Simulation summary

At the DFT-r2SCAN level, Ba2Cs2HfNb2O10 (space group I4/mmm, no. 139) shows a volume of 16.0 Å³ per atom. At the DFT-r2SCAN level, AlSi2Tb (space group P-3m1, no. 164) shows a volume of 19.7 Å³ per atom. According to r²SCAN+rVV10, O28PaS4TcTe6 (space group P1, no. 1) has a volume of 14.1 Å³ per atom. At the r²SCAN+U level, Tl2Ca11Co3(SeO3)16 (space group C2) shows a volume of 16.8 Å³ per atom. At the r²SCAN+rVV10 level, Bi2Sb2Se5Te (space group P2/m, no. 10) shows a volume of 29.1 Å³ per atom. According to r²SCAN+rVV10, Bi8Ca12NbS16Sc11 (space group P-3m1, no. 164) has a volume of 23.0 Å³ per atom. At the DFT-r2SCAN level, Al8Ca3Mg (space group P-4m2, no. 115) shows a volume of 20.5 Å³ per atom. According to DFT-r2SCAN, Ni21Pt5Ta5Te10 (space group I4, no. 79) has a volume of 17.0 Å³ per atom. According to DFT-r2SCAN, Tl23Cd(P2O7)6 (space group R3) has a volume of 16.8 Å³ per atom. According to DFT-r2SCAN, Ac2Ir2O7 (space group Fd-3m) has a volume of 13.9 Å³ per atom. At the DFT-r2SCAN level, AcMo2N9W4 (space group Cmcm, no. 63) shows a volume of 12.4 Å³ per atom. According to DFT-r2SCAN, nickel niobate (space group P42/mnm, no. 136) has a volume of 11.3 Å³ per atom. In experiments on NiNb2O6 (Pbcn), the volume is 11.09 Å³/atom (diffraction). At the HSE06+D3 level, TlGaO2(OH)2 (space group P21/m) shows a volume of 9.6 Å³ per atom. At the r²SCAN+rVV10 level, LiMgPtGa (space group P63mc) shows a volume of 16.4 Å³ per atom. At the DFT-r2SCAN level, AlAu2InTh (space group Pnma, no. 62) (no spin) shows a volume of 21.5 Å³ per atom. At the DFT-r2SCAN level, Ba2OsO6 (space group C2/m) shows a volume of 15.6 Å³ per atom. At the DFT-r2SCAN level, BeCd2O3 (space group Cmc21, no. 36) shows a volume of 12.1 Å³ per atom. At the DFT-r2SCAN level, MoN8Sc2Ti5 (space group C2/m, no. 12) shows a volume of 9.9 Å³ per atom. At the DFT-r2SCAN level, O24Pb8TcZr7 (space group R3, no. 146) shows a volume of 14.2 Å³ per atom. At the DFT-r2SCAN level, Ga3Ir2O12Y3 (space group Ia-3d, no. 230) shows a volume of 11.9 Å³ per atom. According to r²SCAN+rVV10, Bi3C7Na (space group P6/m, no. 175) has a volume of 17.2 Å³ per atom. According to r²SCAN+rVV10, Ge2H7I6NO (space group R3, no. 146) has a volume of 23.8 Å³ per atom. At the r²SCANh level, Ag15Al8B8RhSe32 (space group P-4, no. 81) shows a volume of 21.6 Å³ per atom. At the DFT-r2SCAN level, Ga11In12P23Si2 (space group Pm, no. 6) shows a volume of 22.9 Å³ per atom.